Benchmark for SmAu3Al7 (R-3c)

Volume
- calculated, DFT (r2SCAN): 18.04 Å³/atom
- measured: 17.86 Å³/atom (diffraction)